chalcopyrite BeSnAs2 (I-42d) by LDA => calculated bandgap energy 0.6 eV
Al₂BGaN₄ (Pm), under 6 GPa pressure by PBE => unit-cell parameter a 4.816 angstrom, unit cell dimension b 2.988 angstrom, unit-cell edge length c 5.230 angstrom, mass per unit volume 4.204 g/cm³, average nearest-neighbor distance 1.735 angstrom, min. N–1NN distance 1.556 angstrom
CuIn (R3̄m) by r²SCAN+rVV10 (remark: doubtful) => mean Fermi speed 11.01 10⁵ m/s
SrTl (Pm-3m) by PBE+D3 => bulk elastic modulus 23 GPa
Au by PBE => elastic Debye temperature θD 132.4 K; vs expt.: Debye temperature = 165 K (compiled low-temperature limit)
ordered Sr₃Si₀.₅Ge₀.₅O (Imm2) by PBE (remark: doubtful: the gap is so narrow that the bands may be inverted) => hole conductivity effective mass (directional harmonic mean) 0.087 m0
B₆N₅P (Cm), ε_biax = +1.2% in the (001) plane by HSE06@PBE => calculated bandgap energy 2.6 eV
BaTiO3 (Amm2), +3% uniaxial strain along [010], other dimensions held by GW (G₀W₀@PBE) => calculated bandgap energy 4.2 eV; vs expt.: unstrained BaTiO3 (tetragonal perovskite): band gap = 3.2 eV (approximate value)
Mg3InGaO6 (R3m) by MACE-MPA-0 (machine-learned potential) => bulk elastic modulus 130 GPa
LuTe (P6₃/mmc) by r²SCAN+SOC (remark: doubtful: it includes the strain energy of another functional's geometry) => total energy with respect to the NaCl-type structure -42.54 meV/atom
ordered CdS₀.₅Se₀.₅ (P3m1) by PBEsol => calculated bandgap energy 0.7 eV
GeSSe (P3m1) by LDA => heat of formation -0.2 eV per atom
InN₃Sc₂ (P3̄m1), under uniaxial strain of +1% in the [0001] direction by r2SCAN => electron effective mass m* 0.54 m0
InAlN2 (Pmn21) by RPBE+D3 => atomic volume 13 A^3/atom
Pb₃Si₇ (I4̄m2) by LDA => average DOS within approximately ±0.2 eV of the Fermi level 0.336 states/eV per atom
CaMnN₂ (P6₃/mmc), ε_biax = +0.5% in the (112̄0) plane by PET-OMat-S (machine-learned potential) => E_strained − E_unstrained 0.702 meV/atom, average in-plane normal stress (+ tensile, − compressive) 2.096 GPa
NbSSe (P6̄m2) by PBE+D3(BJ) => heat of formation -1.0 eV per atom
B2NP (P-6m2), at 3 GPa by PBE+D3 => atomic volume 12 A^3/atom
HfPtSe4 (P2/m) by r²SCAN+rVV10 (remark: doubtful: it includes the strain energy of another functional's geometry) => heat of formation -0.9 eV per atom
Ga-I, ε_biax = +0.5% in the (100) plane by PBE (remark: doubtful: the k-mesh, or the interpolation on it, may be too coarse) => atomic volume 20 A^3/atom; vs expt.: unstrained Ga (Cmce): volume = 19.59 Å³/atom (diffraction)
AlGaInP₃ (P3m1), lattice parameters set to InGaAlAs₃ values by MACE-MPA-0 (machine-learned potential) => VRH shear modulus G 33.08 GPa, Hill Young's modulus EH 80.53 GPa, c11 94.80 GPa, c12 24.42 GPa, c13 19.83 GPa, c33 109.8 GPa
NbO₄Zr (P4̄m2) by PBE => atomic volume 11 A^3/atom
wurtzite AlP, ε_biax = -2.4% in the (112̄0) plane by r2SCAN => unit-cell parameter a 3.809 angstrom, unit-cell edge length c 6.196 angstrom, mass per unit volume 2.422 g/cm³, average nearest-neighbor distance 2.336 angstrom, min. P–1NN distance 2.336 angstrom, maximum first-shell bond length around phosphorus 2.354 angstrom; vs expt.: unstrained AlP (cubic, F-43m): density = 2.4 g/cm³ (300 K)
GeS₄Sb₂, nanosheet, under an in-plane biaxial strain of -1% by PET-MAD-S 1.6 (machine-learned potential) => E_strained − E_unstrained 1.070 meV/atom, mean in-plane 2D stress (positive = tensile) -0.979 N/m